(100)-oriented orthorhombic InBAlAs₃ surface [Imm2], 3.8 Å film; HSE06; calculated band gap: 1.28 eV
trigonal Ga₂NP [P3m1]; vdW-DF2; calculated band gap: 0.00 eV
(11-20)-oriented rhombohedral VTiCN surface [R3m], 7.3 Å film; vdW-DF2; calculated band gap: 0.00 eV
B2 ScRu [Pm-3m]; optB86b-vdW; calculated band gap: 0.00 eV
cubic ZnPb₃ [Pm-3m]; r2SCAN; calculated band gap: 0.00 eV
SrBiO2I [Cmcm]; HSEsol; calculated band gap: 3.78 eV
(001)-oriented epsilon-iron monosilicide surface [P2₁3], 8.8 Å film; optB88-vdW (remark: doubtful); calculated band gap: 0.00 eV [measured: bulk FeSi (cubic, P213): band gap 0.06 eV (approximate, below 100 K; gap closes at higher temperature)]
(010)-oriented orthorhombic Sc₄InN₅ surface [Immm], 4.5 Å film; r2SCAN; calculated band gap: 1.45 eV
(100)-oriented tetragonal BSbO₄ surface [I-4], 4.8 Å film; LDA; calculated band gap: 3.24 eV
trigonal ScAgP₂S₆ [P-31c], two-dimensional (2D) nanosheet, 1 layer; HSE06; calculated band gap: 3.10 eV
(110)-oriented orthorhombic PdNiGeSi surface [Pmm2], 7.0 Å film; PBE; calculated band gap: 0.00 eV
hexagonal ThRhGa [P-62m]; PBEsol; calculated band gap: 0.00 eV
cubic Cd₃PbSe₄ [Pm-3m]; SCAN; calculated band gap: 0.00 eV
(100)-oriented monoclinic Nb₂S₅ surface [C2], 15.6 Å film; HSE06+D3(BJ); calculated band gap: 1.28 eV
rhombohedral SnBiSbTe₄ [R3m], two-dimensional (2D) nanosheet, 1 layer; PBE+rVV10L; calculated band gap: 0.68 eV
aluminum nitride, slab model of the (10-10) surface, about 8 Å thick, with Sc for the outermost Al; r2SCAN; calculated band gap: 1.97 eV
trigonal Pd₂In₃ [P-3m1]; LDA; calculated band gap: 0.00 eV
La2Pt3AuSn2Si2 [C2]; SCAN; calculated band gap: 0.00 eV
CdI2-type hafnium disulfide, two-dimensional (2D) nanosheet, 4 layers; PBE0@PBE; calculated band gap: 2.64 eV [measured: bulk HfS2 (P-3m1): band gap 1.96 eV]
(001)-oriented rock salt lanthanum monoselenide surface, 12.2 Å film; PBE+D4; calculated band gap: 0.00 eV [measured: bulk LaSe (NaCl type, Fm-3m): band gap 0 eV (a metal, no gap)]
FeNi [Pm-3m]; PBE; calculated band gap: 0.00 eV
alpha-tin monoxide [P4/nmm], two-dimensional (2D) nanosheet, 4 layers; LDA (VWN); calculated band gap: 0.33 eV [measured: SnO (P4/nmm): optical gap 4.2 eV (nanostructure, 1 layer, electron energy-loss onset)]
rhombohedral Si₇Ge [R3]; r2SCAN; calculated band gap: 0.00 eV
trigonal TiTaNbC₃ [P3m1]; LDA; calculated band gap: 0.00 eV